Calculations on orthorhombic intermetallic HfIrPtAu (Pmmm, orthorhombic) with optB88-vdW yield a calculated band gap of 0.00 eV. With DFT (r2SCAN), we obtain for orthorhombic AlGa3P2Sb2 (Cmm2, orthorhombic) ([001] axis strained uniaxially by +3%) a minimum optical phonon frequency ω_min at the Γ point (imaginary modes negative) of 72.08 cm⁻¹. With DFT (PBEsol), we obtain for orthorhombic intermetallic ZrCuGaAl (Pmmm, orthorhombic) (remark: without LO-TO splitting) an ω_max(Γ) of 338 cm⁻¹. With DFT (PBEsol), we obtain for monoclinic GePbCSn (Cc, monoclinic) (pressure: 5 GPa) (remark: without LO-TO splitting) an ω_max(Γ) of 589 cm⁻¹. With PET-OMat-S (machine-learned potential), we obtain for Al7As5Sb2 (R3m) (at 3 GPa) a minimum optical phonon frequency ω_min at the Γ point (imaginary modes negative) of 32.61 cm⁻¹. With AM05, we obtain for tetragonal zinc tin selenide Zn3SnSe4 (I-42m, tetragonal) a conduction-band effective mass of 0.37 mₑ. With DFT (PBEsol), we obtain for cubic intermetallic ScCu2In (Fm-3m, cubic) (in the unit cell of GdCu2In) an average nearest-neighbor distance of 2.847 Å and a Sc-site bond length averaged over the 8 nearest neighbours of 2.847 Å. In experiments on Mn3Pt (Pm-3m), the volume is 14.08 Å³/atom (diffraction). Calculations on Mn3Pt (R-3m) with DFT (PBEsol) yield an atomic volume of 11.6 A^3/atom.